Simulation summary

orthorhombic GeSe, 2D sheet, 3 layers | rev-vdW-DF2 | ionization potential 4.71 eV [lab value: GeSe (orthorhombic (GeS-type, Pnma)): ionisation energy = 5.47 eV (photoemission)]
Ge, (111) surface, 19.7 Å film, hydrogen-capped | r²SCAN | ionization potential 4.50 eV